- USiS (P4/nmm): DFT-PBEsol lattice constant a 3.712 Å, lattice constant c 7.832 Å [experiment: a = 3.767, c = 8.285 Å (diffraction)]
- Ba2AuInO4 (barium gold indium oxide) (P4/mmm), aluminum-for-indium substitution, substituted fraction x = 1/4: DFT-HSE06 substitution energy -3.7 eV
- LaZr4Se8 (lanthanum zirconium selenide) (R-3m), titanium-for-zirconium substitution (site 2 of 2), substituted fraction x = 1/16: DFT-PBEsol substitution energy 0.7 eV
- Sr2CoTaO6 (strontium cobalt tantalum oxide) (Fm-3m), manganese-for-cobalt substitution, substituted fraction x = 1/4: PBEsol+SOC (remark: doubtful: the moment doesn't fit the electron count, so bands are partly filled on this k-mesh) net spin moment of the cell 3.423 μB, largest spin moment on one atom 2.653 μB, largest orbital moment on one atom, in size 0.026 μB